MgMnZn2Cl8, sheet
functional: DFT-PBE
maximum local spin moment: 4.361 Bohr magnetons

NaFeO2 (C2/m)
functional: BLYP
maximum local spin moment: 3.707 Bohr magnetons
lab value: NaFeO2 (β, Pna21): ordered moment = 4.2 μB (for Fe, 290 K)

RbFeS$_{2}$ (C2/c, #15), (001)-oriented surface, 4.8 Å slab
functional: DFT (r2SCAN)
maximum local spin moment: 2.612 Bohr magnetons

KLiMnO2 (C2/m)
functional: DFT (r2SCAN)
maximum local spin moment: 4.328 Bohr magnetons

KFeSe2 (C2/c)
functional: DFT-PBEsol
maximum local spin moment: 2.625 Bohr magnetons
lab value: ordered moment = 3 μB (for Fe, give or take 0.2)

WO3 (Pm-3m), N substituting for O, 8.33% N
functional: DFT (r2SCAN)
remark: doubtful
maximum local spin moment: 0.592 Bohr magnetons

Rb$_{2}$ZnNiCl$_{6}$ (P$\bar{3}$, #147)
functional: SCAN
maximum local spin moment: 1.602 Bohr magnetons

MnP$_{2}$SnS$_{6}$ (C2, #5)
functional: r2SCAN+rVV10
maximum local spin moment: 4.372 Bohr magnetons

Li$_{2}$MgMn$_{3}$O$_{8}$ (R$\bar{3}$m, #166)
functional: vdW-DF
maximum local spin moment: 2.789 Bohr magnetons
lab value: Li2MgMn3O8 (cation-ordered cubic spinel, P4332): ordered moment = 3 μB (powder, for Mn, 1.8 K, SQUID magnetisation isotherm up to 7 T)

Cu$_{2}$FeSnS$_{4}$ (Fmm2, #42)
functional: DFT-PBE
maximum local spin moment: 2.923 Bohr magnetons

CrF$_{3}$ (R$\bar{3}$c, #167)
functional: r2SCAN+rVV10
maximum local spin moment: 2.859 Bohr magnetons
lab value: ordered moment = 3 μB (rhombohedral VF3 type, for Cr, neutron diffraction)

Mn$_{2}$V$_{2}$O$_{7}$ (C2/m, #12)
functional: PBEsol0
maximum local spin moment: 3.963 Bohr magnetons
lab value: Mn2V2O7 (alpha, triclinic, P-1): ordered moment = 5.19 μB (single crystal, for Mn, 4 K, single-crystal neutron diffraction refinement)

FeBr$_{2}$, two-dimensional crystal
functional: HSEsol
maximum local spin moment: 3.617 Bohr magnetons

Cs$_{4}$IrPtF$_{12}$ (P$\bar{3}$m1, #164)
functional: DFT-PBE
maximum local spin moment: 0.505 Bohr magnetons

MgZnTe2 (P3m1), neutral Zn vacancy (site 2 of 2), 32-atom cell
functional: DFT-PBE
maximum local spin moment: 0.017 Bohr magnetons

NaCrSe$_{2}$ (R$\bar{3}$m, #166), (11$\bar{2}$0)-oriented surface, 3.7 Å slab
functional: DFT (LDA)
maximum local spin moment: 2.800 Bohr magnetons